Simulation summary

Calculations on Sc2CS (space group R3m) (+2% biaxial strain in the (0001) plane) with r2SCAN meta-GGA yield a cell parameter a of 3.499 Å, a c-axis length of 18.09 Å, a density ρ of 3.480 g/cm3, an average nearest-neighbour interatomic distance of 2.439 Å, a shortest Sc–neighbor distance in the first coordination shell of 2.348 Å and a longest center-to-vertex distance in the Sc coordination polyhedron of 2.381 Å.
With r²SCAN+rVV10, we obtain for gray elemental selenium ((0001) biaxial strain, ε = +4.5%) an average volume per atom of 28.8 Å3/atom. Measurements on unstrained Se (P3221) find a volume of 27.10 Å³/atom (diffraction).
Calculations on CuAgZnSnS4 (space group I-4) with r²SCAN0 yield a calculated bandgap energy of 2.18 eV. Measurements on CuAgZnSnS4 (I-4) find a band gap of 1.57 eV (film, reflectance).
With r2SCAN meta-GGA, we obtain for SnGe₂SiO₈ (space group Cmmm, orthorhombic) a cell parameter a of 6.218 Å, a unit-cell edge length b of 6.336 Å, a c-axis length of 5.847 Å, a density ρ of 6.056 g/cm3 and an average nearest-neighbour interatomic distance of 1.857 Å.